Simulation summary

- Ni6BSi2 in P-62m, no. 189: LDA formation energy -0.53 eV per atom
- Co2PCl in P3m1, no. 156: PBEsol average volume per atom 14.0 Å^3/atom
- rock salt PbTe, P = 1 GPa: RPBE theoretical E_g (direct) 0.865 eV; vs experiment: PbTe (rocksalt, Fm-3m) at ambient pressure: smallest direct gap = 0.32 eV (300 K)
- ZnGeN2 in P2_1/c, no. 14, +2% strain applied along the [100] axis: LDA average volume per atom 11.7 Å^3/atom; vs experiment: unstrained ZnGeN2 (Pna21): volume = 11.40 Å³/atom (diffraction)